Calculations on the (110) surface of chalcopyrite AgGaS2 [I-42d] (7.9 Å film) with DFT (PBE) yield an ionisation energy of 5.86 eV.
Calculations on a neutral N interstitial in B20 PtAl [P213] (32-atom cell, from the pure elements) with PET-OMat-S (machine-learned potential) yield an E_form of 2.51 eV.
With DFT (PBEsol), we obtain for barium substituting for cesium (BaCs) in hexagonal CsTaTe3 [P63/mmc] (1 out of 6) (remark: doubtful: the cells may differ in a second way, such as a distortion that only some of them made, so their differences needn't come from the stated change) an average DOS within approximately ±0.4 eV of the Fermi level of 0.397 states/eV per atom.
With HSE06+D3(BJ), we obtain for a nanosheet of monoclinic Sb4Se3Te3 [C2/m] (1L) an ionisation energy of 5.40 eV.
With DFT (PBEsol), we obtain for a (11-20) slab of rhombohedral Hg5Se2Te3 [R3m] (9.0 Å thin film) an E_vac − E_CBM of 4.47 eV.
With DFT (PBEsol), we obtain for titanium substituting for zirconium (TiZr) in orthorhombic Mg2ZrO4 [Imma] (1 out of 4) a length of lattice vector a of 6.021 Å, a length of lattice vector b of 6.222 Å, a cell parameter along the c axis of 8.600 Å, an average nearest-neighbor distance at the 6-coordinate dopant site of 1.985 Å and a relative change in mean atomic volume of -2.356 %.
With DFT (PBEsol), we obtain for a (001) slab of cubic Fe [Fm-3m] (8.5 Å thin film) (remark: doubtful) a surface energy per unit area of 3.85 J/m2. As measured, Fe (δ, Im-3m) has a mean surface energy of 2.22 J/m² (high temperature, printed temperature unit doubtful).
Calculations on the (100) surface of TiIrO4 [Cmmm] (12.8 Å film) with vdW-DF-cx yield an average DOS within approximately ±0.2 eV of the Fermi level of 0.460 states/eV per atom.
Calculations on orthorhombic WCr2Si6 [C222] with MACE-MPA-0 (machine-learned potential) yield a K0 of 228 GPa.
Calculations on a neutral Ga interstitial in In2Ga3Sb5 [Cm] (30-atom cell, from the pure elements) with DFT (PBEsol) (remark: doubtful: it relaxed to a cell whose proportions differ from the given one's by over 8%) yield an E_form of 1.34 eV.
Calculations on a (010) slab of orthorhombic SnSi5 [Imm2] (H-terminated 17.8 Å slab) with DFT (r2SCAN) yield a surface energy referenced to the bulk and molecular H2 of 0.148 J/m2.
With optB88-vdW, we obtain for carbon substituting for nitrogen (CN) in trigonal HfTiN2 [P-3m1] (x_C = 12.5%) an average DOS within approximately ±0.4 eV of the Fermi level of 0.340 states/eV per atom.
Calculations on a nanosheet of monoclinic InGaSe2 [Cm] (1L) with PBEsol+D3 (remark: doubtful) yield an ionisation energy of 5.24 eV.
With MACE-MPA-0 (machine-learned potential), we obtain for trigonal ScInN2 [P3m1] a K0 of 110 GPa.
Calculations on B2 CoAl [Pm-3m] with DFT (PBEsol) (remark: doubtful) yield an average DOS within approximately ±0.4 eV of the Fermi level of 0.447 states/eV per atom.
With RPBE, we obtain for a (001) slab of rock-salt TiN (10.6 Å thin film) a work function φ of 2.71 eV. As measured, TiN (Fm-3m) has a work function of 4.7 eV.
Calculations on a (11-20) film of AlBN2 (about 8 Å thick ({110} on the underlying cubic axes), with As for the outermost Al) with DFT (PBE) yield an E_vac − E_CBM of 3.23 eV.
With DFT (PBEsol), we obtain for a (010) slab of orthorhombic BaCl2 [Pnma] (9.3 Å thin film) a nearest-neighbor distance averaged over all atoms of 3.013 Å, a film thickness (nucleus to nucleus) of 7.917 Å and a smallest interatomic separation of 2.956 Å.
Calculations on SnSi2Ge3 [P3m1] with DFT (PBE) (remark: doubtful) yield an average DOS within approximately ±0.2 eV of the Fermi level of 0.052 states/eV per atom.
Calculations on a neutral hydrogen self-interstitial (H_i) in orthorhombic RbMgHBr2 [Pmmm] (simulation box of 30 atoms) with DFT (PBEsol) yield a greatest distance moved by any host atom of 0.425 Å.
Calculations on orthorhombic Cu2NiSn [Cmcm] with RPBE (remark: doubtful: it includes the strain energy of another functional's geometry) yield a formation energy per atom of -0.04 eV per atom. In experiments on Cu2NiSn (alloy, Fm-3m), the formation enthalpy is -56.39 kJ/mol (298 K, tin solution drop calorimetry).
Calculations on rhombohedral Li2CdSnGe2 [R3m] with PET-OMAD-S (machine-learned potential) yield a formation energy per atom of -0.21 eV per atom.
Calculations on a (001) slab of monoclinic W3Ge2Si4 [C2/m] (13.5 Å thin film) with DFT (PBEsol) yield a calculated Eg of 0.00 eV.
With AM05, we obtain for tetragonal B3P2As [I-4m2] a calculated largest gap near EF of 0.974 eV and a calculated E_gap (HOMO-LUMO) of 0.974 eV.
Calculations on a nanosheet of rhombohedral InSbSeTe2 [R3m] (number of layers: 2) with revPBE+D3(BJ) yield a hole effective mass (harmonic mean over directions) of 0.296 m₀.
Calculations on tellurium substituting for arsenic (TeAs) in trigonal Ga2AlP2As [P3m1] (1 out of 4) with PET-OMat-S (machine-learned potential) yield a substitutional energy of 0.67 eV.
With DFT (PBEsol), we obtain for nitrogen substituting for oxygen (NO) (site 6 of 6) in trigonal MgCdZn4O6 [P3m1] (x_N = 16.7%) a length of lattice vector a of 3.248 Å, a cell parameter along the c axis of 16.41 Å, an average nearest-neighbor distance at the 4-coordinate dopant site of 2.000 Å and a relative change in mean atomic volume of -0.091 %.
With DFT (PBEsol), we obtain for a neutral B vacancy in calcite-type InBO3 [R-3c] (40-atom cell) a calculated largest gap near EF of 1.657 eV and a calculated E_gap (HOMO-LUMO) of 0.450 eV. Measurements on undoped InBO3 (R-3c) find a band gap of 5.4 eV (powder).
With PBE0, we obtain for rhombohedral GaAlN2 [R3m] a calculated Eg of 4.75 eV.
Calculations on ZrTiN [Pmn21] with DFT (PBE) yield a K0 of 183 GPa.
Calculations on tetragonal TiTaNbC3 [I4mm] with revTPSS yield an average DOS within approximately ±0.4 eV of the Fermi level of 0.325 states/eV per atom.
Calculations on cubic K3RbCd4Cl12 [Im-3m] with MACE-MPA-0 (machine-learned potential) (remark: doubtful: the cell and its end members may not have kept one structure) yield a ΔH_mix relative to RbCdCl3 (Pm-3m) and KCdCl3 (Pm-3m) of -0.203 meV/atom.